Crystal & Symmetry & System & Method & Remark & Result & experiment \\
\hline
GaAl2Sb3 & P3m1 & (11-20) surface, 4.3 Å film & DFT-PBEsol & - & avg. NN distance r$_{NN}$ 2.611 Å; slab thickness between the outermost nuclei 2.765 Å; shortest interatomic contact 2.600 Å & - \\
CuGaSSe(010) surface & Cc & slab thickness = 7.7 Å & DFT-PBE & doubtful: it includes the strain energy of another functional's geometry & E$_{surf}$ 0.3 J m-2 & - \\
HfZrTa$_4$Nb$_6$N$_{12}$ & Cm & - & SevenNet-l3i5 (machine-learned potential) & - & B$_0$ 310 GPa & - \\
Ga$_7$AlP$_2$As$_6$ & R3 & neutral arsenic-site vacancy (next to 1 Al and 3 Ga), 32 atoms/cell & DFT-PBEsol & - & average displacement of first-nearest-neighbor atoms away from the defect site -0.068 Å; greatest distance moved by any host atom 0.957 Å & - \\
TaNb$_2$N$_3$ & Amm2 & neutral nitrogen-site vacancy (next to 2 Nb and 4 Ta), 30-atom supercell, referenced to the pure elements & DFT-PBEsol & - & formation enthalpy 4.9 eV & - \\
iridium ditelluride(100) surface & C2/m & slab thickness = 10.1 Å & DFT-PBE & - & workfunction 4.7 eV & IrTe2 (P-3m1): work function 5.3 eV (single crystal, (001) face, 298 K, photoemission secondary-electron edge) \\
eta-Hf$_3$N$_2$(11-20) surface & - & slab thickness = 9.6 Å & rev-vdW-DF2 & - & near-Fermi-level density of states (DOS, window half-width ≈ 0.2 eV) 0.473 states/eV per atom & - \\
Ge2SiC & R3m & (11-20) surface, 7.1 Å film & DFT (LDA) & - & avg. NN distance r$_{NN}$ 2.054 Å; slab thickness between the outermost nuclei 6.600 Å; shortest interatomic contact 1.912 Å & - \\
CdMgSSe(11-20) surface & P3m1 & slab thickness = 6.3 Å & HSE06@PBE & - & calculated E$_g$^dir 3.349 eV & - \\
PtPdSi$_2$ & Pmn2$_1$ & - & DFT-PBE & - & near-Fermi-level density of states (DOS, window half-width ≈ 0.4 eV) 0.273 states/eV per atom & - \\
TiMoN$_2$(10-10) surface & P-3m1 & slab thickness = 9.9 Å & DFT-PBE & - & near-Fermi-level density of states (DOS, window half-width ≈ 0.2 eV) 0.444 states/eV per atom & - \\
Ti$_2$CoPtSi$_2$ & P2$_1$/m & - & MACE-MPA-0 (machine-learned potential) & - & atomic volume 14 Å^3/atom & - \\
titanium(111) surface & Fm-3m & slab thickness = 19.0 Å & DFT-PBEsol & - & workfunction 4.5 eV & Ti (P63/mmc): work function 4.17 eV (photoelectric) \\
pyrochlore lanthanum dititanate & Fd-3m & titanium-site vanadium, sublattice concentration 1/8 & DFT-PBEsol & - & substitutional energy 2.6 eV & - \\
Mg2Zn5O7 & R3m & neutral Zn vacancy (site 1 of 5), 42-atom cell, from the pure elements & PBE+D3 & doubtful: it includes the strain energy of another functional's geometry & formation enthalpy 6.1 eV & - \\
TiSnS$_2$Te$_2$ & P3m1 & sulfur-site phosphorus (next to 3 Sn), sublattice concentration 1/8 & r2SCAN+D3(BJ) & - & unit-cell parameter a 3.717 Å; unit-cell edge length c 12.84 Å; mean dopant–neighbour distance over the 3 closest atoms 2.548 Å; volumetric strain based on volume per atom -0.315 % & - \\
LaScNb2O8 & C2 & - & DFT (LDA) & - & mean bond length at the Nb site for 4-fold coordination 1.891 Å & - \\
titanium monosilicide(100) surface & Cmmm & slab thickness = 10.9 Å & DFT (LDA) & - & calculated energy gap 0.0 eV & bulk TiSi (Pnma): band gap 0 eV (metallic, no gap) \\
InGa$_2$ScN$_4$(11-20) surface & P3m1 & slab thickness = 5.0 Å & DFT (LDA) & - & calculated energy gap 1.0 eV & - \\
rhombohedral tungsten disulphide & - & sheet, 1 monolayer & PBE+D3(BJ) & - & cleaving energy 0.6 J m-2 & - \\
InAlO3 & R3m & (11-20) surface, 9.7 Å film & DFT (LDA) & - & ionization potential 6.0 eV & - \\
potassium metaantimonate(10-11) surface & R-3 & slab thickness = 4.5 Å & r2SCAN+D3(BJ) & - & calculated E$_g$^dir 3.239 eV & - \\
Si2CGe & P-4m2 & (100) surface, 8.7 Å film & PBE+D3(BJ) & doubtful: it includes the strain energy of another functional's geometry & E$_{surf}$ 1.1 J m-2 & - \\
Ta$_5$As$_4$ & I4/m & - & DFT (LDA) & - & calculated energy gap 0.0 eV & - \\